Computed values

Measurements on unstrained Hg2O4S (P2/c) find a volume of 16.59 Å³/atom (295 K, diffraction).
Q: What does r2SCAN+D3(BJ) give for Hg₂O₄S (P2/c, #13) (-2.4% uniaxial strain along [010])?
A: The mean atomic volume is 16.5 Å³/atom.

Task: estimate the PET-MAD-S 1.6 (machine-learned potential) result for As₂Bi₃SbY₆ (C2/m, #12) (at 3 GPa).
Answer: mean atomic volume 27.5 Å³/atom

Task: estimate the MEAM (force field) result for CoCr₅ (Cmmm, #65).
Answer: mean atomic volume 11.6 Å³/atom

In experiments on C2Cr3 (Pnma) at ambient pressure, the volume is 8.98 Å³/atom (diffraction).
Task: estimate the HSE06 result for tongbaite (C₂Cr₃) (at 3 GPa).
Answer: mean atomic volume 8.3 Å³/atom

Q: What does PBEsol give for Fe₂Ge₂La₃ (Immm, #71)?
A: The mean atomic volume is 22.4 Å³/atom.

Q: What does SevenNet-l3i5 (machine-learned potential) give for C₆CrSi₄W (P3m1, #156) (+1.6% biaxial strain in the (0001) plane)?
A: The mean atomic volume is 11.2 Å³/atom.

Q: What does BEEF-vdW give for Hf₂NbS₈Sn (P2/m, #10)?
A: The mean atomic volume is 23.9 Å³/atom.

As measured, C6H9FO4 (P212121) at ambient pressure has a volume of 8.98 Å³/atom (150 K, diffraction).
Task: estimate the r2SCAN+D3(BJ) result for C₆H₉FO₄ (P2₁2₁2₁, #19) (at 6 GPa).
Answer: mean atomic volume 7.0 Å³/atom

Task: estimate the PBEsol result for ScNiBi2 (P4/nmm) (at 2 GPa).
Answer: mean atomic volume 21.1 Å³/atom

Task: estimate the PBEsol result for O₅Sc₂Sr₂ (P4/mmm, #123).
Answer: mean atomic volume 14.2 Å³/atom

Experiment gives Ba3P2O8 (R-3m) a volume of 14.64 Å³/atom (diffraction).
Task: estimate the HSE06 result for Ba3P2O8 (R-3m).
Answer: mean atomic volume 14.7 Å³/atom

Q: What does MACE-MPA-0 (machine-learned potential) give for CaSc₂Zn₆ (P6/mmm, #191)?
A: The mean atomic volume is 18.7 Å³/atom.

Q: What does MS0 give for NiPd₃ (Cmmm, #65) (remark: doubtful: the cell isn't fully relaxed)?
A: The mean atomic volume is 13.9 Å³/atom.

In experiments on Ni2Pu (Fd-3m), the volume is 15.29 Å³/atom (diffraction).
Q: What does PBEsol give for cubic Laves phase Ni₂Pu (remark: doubtful)?
A: The mean atomic volume is 14.2 Å³/atom.

Q: What does PBEsol give for SrCaPdNiAs4 (P1) (-0.5% uniaxial strain along [100])?
A: The mean atomic volume is 19.9 Å³/atom.

Task: estimate the r2SCAN result for Pd3In7 (Im-3m) (+1.2% uniaxial strain along [001]).
Answer: mean atomic volume 21.7 Å³/atom

Q: What does PET-OMat-S (machine-learned potential) give for Hg₂MgTe₆Zn₃ (Pmm2, #25)?
A: The mean atomic volume is 32.7 Å³/atom.

Task: estimate the r2SCAN result for Ba2PtFeZn6 (Fm-3m) (at 8 GPa).
Answer: mean atomic volume 20.2 Å³/atom

Task: estimate the PBEsol result for Ge2SnSSe2 (Imm2) (remark: doubtful: it relaxed to a cell whose proportions differ from the given one's by over 8%).
Answer: mean atomic volume 22.6 Å³/atom

Task: estimate the PET-OMat-S (machine-learned potential) result for Bi₂FeO₆Ti (R-3, #148) (-1.5% biaxial strain in the (0001) plane).
Answer: mean atomic volume 12.8 Å³/atom

Task: estimate the PET-MAD-S 1.6 (machine-learned potential) result for CuMo₂Ti (P4mm, #99).
Answer: mean atomic volume 14.8 Å³/atom

In experiments on unstrained Gd2O3 (Ia-3), the volume is 15.70 Å³/atom (diffraction).
Q: What does SOGGA11 give for hexagonal Gd2O3 (P-3m1) (+1.5% biaxial strain in the (10-10) plane)?
A: The mean atomic volume is 14.6 Å³/atom.

Task: estimate the PBEsol result for Al₃FeMn₂ (P4/mmm, #123) (-1% biaxial strain in the (001) plane).
Answer: mean atomic volume 12.1 Å³/atom

Task: estimate the r2SCAN result for AgCuO₄P₂ (P1, #1).
Answer: mean atomic volume 14.8 Å³/atom